DFT results

LaScSi2O7 [C2, monoclinic] ((010) in-plane biaxial strain of +2.4%) was studied in SCAN, where its calculated direct gap Eg,dir equals 5.383 eV.
Within HSE06@PBE, SiO2 [P6_322, hexagonal] (+1.5% equibiaxial strain in (11-20), other strain components zero) is found to have a calculated direct gap Eg,dir of 7.215 eV. Measurements on unstrained SiO2 (P42/mnm) find an optical gap of 8.75 eV (single crystal, 290 K, optical absorption threshold).
AlBN2 [P-6m2, hexagonal] was studied in r2SCAN0, where its calculated direct gap Eg,dir equals 4.698 eV.
BN [Fmm2] (-1% uniaxial strain along [001]) was studied in LDA (VWN), where its calculated direct gap Eg,dir equals 4.393 eV. Measurements on BN (hexagonal (layered), P63/mmc) find a smallest direct gap of 6.42 eV (film, 300 K, photocurrent excitation spectroscopy).
Within DFT (LDA), Ga6P5As [Cm] is found to have a calculated direct gap Eg,dir of 1.286 eV.
Within GW (G0W0@PBE), BiF3 [Pm-3m, cubic] is found to have a calculated direct gap Eg,dir of 4.901 eV.
K2MgSnF6 [Fm-3m, cubic] (pressurized to 5 GPa) was studied in DFT-PBE, where its calculated direct gap Eg,dir equals 4.136 eV.
SnGeSeTe [Pmn2_1, orthorhombic] ((010) in-plane biaxial strain of -1.5%) was studied in PBE0, where its calculated direct gap Eg,dir equals 1.563 eV.